rev-vdW-DF2 predicts that 1T-platinum(IV) sulfide has an average volume per atom of 18 Å³ per atom. As measured, it has a volume of 18.26 Å³/atom (diffraction).
r2SCAN meta-GGA gives ZnSn₂Br₆ in Cm an average volume per atom of 36 Å³ per atom.
HSE06 hybrid DFT predicts that Cu₂ZnSnO₄ in C2/m has an average volume per atom of 13 Å³ per atom.
r²SCAN+D4 gives La₂HPO₂ in Cm an average volume per atom of 17 Å³ per atom.
r²SCAN+U gives Lu₃BiTi₄O₁₄ in R3̄m an average volume per atom of 12 Å³ per atom.
r²SCANh gives SrGa₂Te₄ in Fddd an average volume per atom of 34 Å³ per atom. In the lab, SrGa2Te4 (Cccm) shows a volume of 32.54 Å³/atom (diffraction).
r2SCAN meta-GGA gives BaMn₂NHTe₂ in Imm2 an average volume per atom of 25 Å³ per atom.
r2SCAN meta-GGA predicts that Ba₂SrAu₂Al₂O₅ in I4/mmm has an average volume per atom of 16 Å³ per atom.
r2SCAN meta-GGA gives Ta₃Ge₂ in P4/mbm an average volume per atom of 16 Å³ per atom.
r2SCAN meta-GGA predicts that Ti₃O₄ in Pnma has an average volume per atom of 9 Å³ per atom.
r²SCAN+rVV10 gives Rb₂Tl₂HgMn₅Te₈ in Pba2 an average volume per atom of 32 Å³ per atom.
r²SCAN+rVV10 predicts that SiAs₂S₄ in C2 has an average volume per atom of 25 Å³ per atom.
r²SCAN+U gives CsCu₂VO₄ in I4̄2d an average volume per atom of 19 Å³ per atom.
r2SCAN meta-GGA predicts that Gd₃InO₆ in R3̄ has an average volume per atom of 15 Å³ per atom.
r²SCAN+rVV10 gives Cd5Ga2Sb2S5 in Imm2 an average volume per atom of 26 Å³ per atom.
r2SCAN meta-GGA gives Pt₂B in Pnnm an average volume per atom of 13 Å³ per atom.
HSEsol predicts that CsVWO6 in Cc has an average volume per atom of 14 Å³ per atom.
r2SCAN meta-GGA gives SrSi₂ (strontium disilicide) in P3̄m1 an average volume per atom of 23 Å³ per atom. Measurements on SrSi2 (P4132) find a volume of 23.26 Å³/atom (diffraction).
r²SCAN0 gives Lu2Si2O7 in P-31m an average volume per atom of 15 Å³ per atom. Experiment gives Lu2Si2O7 (C2/m) a volume of 12.51 Å³/atom (293 K, diffraction).
DFT-LDA predicts that LuHfRhIr in F-43m has an average volume per atom of 17 Å³ per atom.
r2SCAN meta-GGA predicts that Zn₅CrSn₅N₁₂ in Pc has an average volume per atom of 14 Å³ per atom.
r2SCAN meta-GGA gives DyZnGa in P6₃/mmc an average volume per atom of 20 Å³ per atom.
r2SCAN meta-GGA predicts that Cs₄Mg₃Br₄Cl₆ in Cmce has an average volume per atom of 33 Å³ per atom.
r²SCAN+rVV10 predicts that AgPbBi₃Te₃ in Pm3̄m has an average volume per atom of 31 Å³ per atom.